Simulation summary

CdSn7S8C8N8F8 in Cm, no. 8 | HSE06+D3 | average volume per atom: 18.9 A^3/atom
SrO3 in Aea2, (100) surface | DFT (r2SCAN) | ionisation energy: 4.31 eV
thortveitite-type Sc2Ge2O7 | r2SCAN+rVV10 | incompressibility: 156 GPa
Hf2Y2Sr2O9 in P-3c1, no. 165 | hybrid DFT (HSE06) | average volume per atom: 14.4 A^3/atom
TaNpO4 in C2/c, no. 15 | DFT (r2SCAN) | mean surface energy of the equilibrium morphology: 0.995 J m-2 | dominant facet family's share of the equilibrium crystal shape (ECS) area: 24 % | equilibrium crystal shape (ECS) flatness: 1.27 | elongation of the equilibrium morphology: 1.17 | ECS sphericity: 0.92 | 5 nm particle formation energy: -3.255 eV/atom
AlInS3 in P61, no. 169 | r2SCAN+rVV10 | DOS effective mass of electrons mde: 1.16 m0 | hole density-of-states effective mass: 8.19 m0 | smallest splitting between the lowest and next conduction bands near the conduction band minimum: 0.12 eV | minimum directional electron effective mass: 0.75 m0 | maximum directional electron effective mass: 0.78 m0 | energy separation between the CBM and the opposite-spin conduction band edge: 0.00 eV
BiMg2N in P63/mmc, no. 194, (10-10)-oriented surface | DFT (r2SCAN) | surface energy γ: 0.76 J m-2
Bi3ScO6 in R-3 | G0W0@r2SCAN, before the exciton | computed fundamental gap from G0W0 without electron–hole interaction: 3.81 eV
ordered Ba0.2Sr0.8O in C2/m, no. 12 | the study of doping limits (r2SCAN, against HSE06's band edges) | n-type doping limit (E_CBM − EF): -0.12 eV | p-type pinning energy relative to the VBM: 0.39 eV
Rh5GeSi2 in Pbam, no. 55 | DFT (r2SCAN) | average volume per atom: 13.6 A^3/atom
MgSnN2 in Pna21 | DFT (r2SCAN) | incompressibility: 133 GPa
Hg2BeTe3 in Cmc21, (010) surface | DFT (r2SCAN) | surface energy γ: 0.18 J m-2
NiNdSb in F-43m, no. 216 | DFT (r2SCAN) (remark: 4f levels left out) | computed band gap: 0.50 eV
CrGdTeO6 in P-31c, no. 163 | r2SCAN+U | modulus of elasticity in shear: 75 GPa | Young's modulus (Y): 193 GPa
In3Mg9Ba in C2/m, no. 12 | DFT (r2SCAN) | magnetic moment per atom: 0.00 Bohr magnetons per atom
GaMg2SbN4 in Pmn21, no. 31 | DFT (r2SCAN) | average volume per atom: 12.8 A^3/atom
Ti7ZrBa8O24 in I4mm, no. 107, (114)-oriented surface | r2SCAN+rVV10 | surface energy γ: 1.48 J m-2
L12 PtFe3, (111)-oriented surface | DFT (r2SCAN) | molecular H2S adsorption energy (DFT, r2SCAN): -0.59 eV
ZnSiAsP in I212121, no. 24 | hybrid DFT (HSE06) | average volume per atom: 20.3 A^3/atom
Ba7CrO16 in Cm, no. 8 | PBE0 | density ρ: 5.19 g/cm³ | energy above the convex hull of competing phases: 263 meV per atom
Bi4Zn2Sr3 in C2/m, no. 12, (001)-oriented surface | DFT (r2SCAN) (remark: on (001), next to Bi and Sr) | dissociative adsorption barrier of gas-phase H2 (r2SCAN): 0.675 eV | Ea(H2* dissociation, r2SCAN): 0.76 eV | r2SCAN saddle-point energy for H2 dissociation: 0.67 eV | final-state energy for H2 dissociation onto adjacent sites (r2SCAN): 0.48 eV
GeNb3Te6 in Pnma, no. 62 | r2SCAN+rVV10 | density ρ: 6.96 g/cm³ | energy above the convex hull of competing phases: -1 meV per atom | E_coh: 4.49 eV/atom | total density of states (TDOS) at EF: 0.32 per eV per atom
half-Heusler NiTiSb | r2SCAN+rVV10 | average volume per atom: 17.0 A^3/atom; vs experiment: volume = 16.87 Å³/atom (diffraction)
Sc3MnO6 in R-3, no. 148 | DFT (r2SCAN) | density ρ: 4.12 g/cm³ | energy above the convex hull of competing phases: 37 meV per atom | E_coh: 6.61 eV/atom